DFT results

compound  symmetry  case  theory  remark  result  experiment
LiCd13Ti6Cl38  P1  -  r²SCAN+U+rVV10  -  calculated smallest direct gap 0.55 eV  -
Ir3Si2  P-3m1  -  DFT-r2SCAN  -  formation energy -0.68 eV atom⁻¹  -
Na3VOS3  Cmc21  -  DFT-PBE  -  ρ 2.21 g/cm³; formation energy with respect to competing phases -23 meV per atom; cohesion energy 4.00 eV atom⁻¹  -
YGaWO6  P312  -  DFT-r2SCAN  -  calculated electronic band gap 3.27 eV  -
Li2Fe2(PO4)(P2O7)  Cm  element: Li  the removal of an element (r²SCAN+U, with a rival that only a learned potential relaxed), in part estimated by learned potentials  -  ΔE vs. competing phases (all Li extracted) 65 meV per atom; energy relative to competing phases after complete removal of lithium 65 meV per atom  -
CaCdSn  Pnma  -  DFT-PBE  -  volume 27.3 A^3/atom  -
HfVF8  Cmmm  -  r²SCAN+rVV10  -  magnetic moment 0.00 Bohr magnetons per atom  -
Rb2LiWBr6  P-6m2  -  DFT-r2SCAN  -  volume 31.3 A^3/atom  -
Th2N2Te  I4/mmm  -  DFT-PBE  -  formation energy -1.80 eV atom⁻¹  -
BiAuBr6  C2/c  -  r²SCAN+rVV10  -  volume 31.0 A^3/atom  BiAuBr6 (P-1): volume = 31.30 Å³/atom (diffraction)
Dy4N2Se3  C2/m  -  DFT-HSE06  4f levels left out  calculated electronic band gap 2.22 eV  -
Li2SnSeS2  Cmc21  -  DFT-r2SCAN  -  bulk modulus B0 31 GPa  -
Co6Fe3Ge3O16  C2  -  DFT-r2SCAN  -  ρ 5.74 g/cm³; formation energy with respect to competing phases 9 meV per atom; cohesion energy 5.05 eV atom⁻¹  -
Ra2LaPaO6  C2/m  -  DFT-HSE06  -  calculated smallest direct gap 5.20 eV; ρ 8.31 g/cm³  -
RbKFe2O4  I-4  -  DFT-r2SCAN  -  maximum local moment m_max 3.50 μB; magnetic polarization J 0.00 T; energetic preference for ferromagnetism over the lowest-lying alternative ordering -453 meV per magnetic atom  -
ThMnP  Pnma  -  DFT-r2SCAN  -  volume 19.9 A^3/atom  -
KGaS2 (potassium thiogallate)  I-42d  -  r²SCAN+rVV10  -  volume 24.5 A^3/atom  -
CsHgI2Br  Pbam  no spin  r²SCAN+rVV10  -  ρ 5.44 g/cm³; cohesion energy 2.18 eV atom⁻¹  -
RbBi2F7  Cmmm  -  DFT-r2SCAN  -  magnetic moment 0.00 Bohr magnetons per atom  -
HT-Li3InBr6  -  -  optB86b-vdW  -  ρ 4.06 g/cm³; formation energy with respect to competing phases 27 meV per atom  -
Co2PtS3  P42/mmc  -  r²SCAN+rVV10  -  ρ 6.36 g/cm³; formation energy with respect to competing phases 31 meV per atom; cohesion energy 4.70 eV atom⁻¹  -
NiPS  P2/c  -  DFT-r2SCAN  -  magnetic moment 0.00 Bohr magnetons per atom  -
Li2HgGeO4  I-42m  -  r²SCANh  -  calculated electronic band gap 2.34 eV  -
Ra2MgMoO6  P-3m1  -  r²SCAN+rVV10  -  volume 15.3 A^3/atom  -
RhAuSn2  P-3m1  -  DFT-r2SCAN  -  elastic shear modulus 37 GPa; Young's modulus (Y) 102 GPa  -
Sr4Fe4O11  Pmm2  -  DFT-r2SCAN  -  maximum local moment m_max 3.65 μB; magnetic polarization J 0.00 T; energetic preference for ferromagnetism over the lowest-lying alternative ordering -175 meV per magnetic atom  Sr4Fe4O11 (orthorhombic oxygen-vacancy-ordered perovskite, Cmmm): ordered moment = 3.55 μB (powder, for Fe, neutron diffraction)
SrSeO4 (strontium selenate)  I41/a  -  DFT-PBE  -  ρ 4.40 g/cm³; formation energy with respect to competing phases 19 meV per atom; cohesion energy 4.45 eV atom⁻¹  SrSeO4 (orthorhombic): density = 4.25 g/cm³ (298 K)
Li2Ga2Se3S  P21  -  DFT-PBE  -  ρ 3.78 g/cm³; formation energy with respect to competing phases 7 meV per atom; cohesion energy 3.37 eV atom⁻¹  -
Ca2CrSbO6  R3  -  r²SCAN+U  -  magnetic moment 0.00 Bohr magnetons per atom  Ca2CrSbO6 (P21/c): saturation moment per atom = 0.236 μB (powder, 5 K, magnetometry)
Sr2MgMn2Bi2O2  I4/mmm  -  DFT-r2SCAN  -  magnetic moment 0.00 Bohr magnetons per atom  -
Li3SbTe3  P31m  -  r²SCAN+rVV10  -  magnetic moment 0.00 Bohr magnetons per atom  -
LiGdCl4  I41/a  -  DFT-PBE  -  ρ 3.61 g/cm³; formation energy with respect to competing phases 26 meV per atom; cohesion energy 3.99 eV atom⁻¹  -